First-principles data

We ran r²SCAN on ZnAg₂Zr (space group Fm3̄m) and found that its atomic volume is 17.6 Å^3/atom. We ran r²SCAN+rVV10 on Li2VO2N (space group C2221) and found that its atomic volume is 10.6 Å^3/atom. When Bi₄RuBr₂ (space group C2/m) is calculated with r²SCAN+rVV10, the atomic volume is 31.4 Å^3/atom. Experimentally, Tb4N2Se3 (C2/m) has a volume of 23.02 Å³/atom (diffraction). When Tb₄N₂Se₃ (space group C2/m) is calculated with r²SCAN+rVV10, the atomic volume is 22.9 Å^3/atom. When AlSiS₃ (space group P3̄1m) is calculated with r²SCAN+rVV10, the atomic volume is 19.6 Å^3/atom. When TaNaN₂ (space group R3̄m) is calculated with r²SCAN, the atomic volume is 11.9 Å^3/atom. When Ag₂Te₃Se (space group P3̄m1) is calculated with r²SCAN+rVV10, the atomic volume is 25.2 Å^3/atom. We ran r²SCAN on Mg₃V₂O₈ (magnesium orthovanadate) (space group Cmce) and found that its atomic volume is 11.0 Å^3/atom. When rocksalt thorium(IV) carbide (space group Fm3̄m) is calculated with GGA-PBEsol, the atomic volume is 18.6 Å^3/atom. When BaSn4SbSe4 (space group R-3m) is calculated with GGA-PBE, the atomic volume is 30.0 Å^3/atom. We ran r²SCAN on Cu₂SbAsS₄ (space group P2₁/c) and found that its atomic volume is 20.1 Å^3/atom. When PbP (space group Pmma) is calculated with r²SCAN, the atomic volume is 29.6 Å^3/atom. In experiments on InZr3 (Pm-3m), the volume is 22.18 Å³/atom (diffraction). When InZr₃ (space group I4/mmm) is calculated with GGA-PBE, the atomic volume is 22.6 Å^3/atom. We ran r²SCAN+rVV10 on Y2Rh3Ga (space group R-3m) and found that its atomic volume is 17.5 Å^3/atom. We ran r²SCAN on PdBaO₂ (space group Cmcm) and found that its atomic volume is 19.0 Å^3/atom. When chalcopyrite copper gallium ditelluride is calculated with HSE, the atomic volume is 27.6 Å^3/atom. When TlBiTe₂ (thallium bismuth ditelluride) (space group R3̄m) is calculated with r²SCAN+rVV10, the atomic volume is 34.8 Å^3/atom. When TiHfN (space group Cmmm) is calculated with GGA-PBE, the atomic volume is 14.0 Å^3/atom. When CsBO2 (R-3c) is measured, the volume is 18.71 Å³/atom (diffraction). We ran r²SCAN on CsBO₂ (caesium metaborate) (space group Cmc2₁) and found that its atomic volume is 18.5 Å^3/atom. We ran r²SCAN on CaBrCl (space group Pmn21) and found that its atomic volume is 30.4 Å^3/atom. When TcScSi (space group P6̄2m) is calculated with r²SCAN, the atomic volume is 15.8 Å^3/atom. When Ca2BeGe2O7 (space group P-421m) is calculated with GGA-PBEsol, the atomic volume is 12.2 Å^3/atom. Experimentally, Zr2O(PO4)2 (Cmce) has a volume of 13.06 Å³/atom (diffraction). We ran r²SCAN on beta-dizirconium oxide phosphate and found that its atomic volume is 13.3 Å^3/atom. Experimentally, LiZnP (F-43m) has a volume of 16.08 Å³/atom (diffraction). We ran GGA-PBEsol on LiZnP (space group P63mc) and found that its atomic volume is 14.7 Å^3/atom.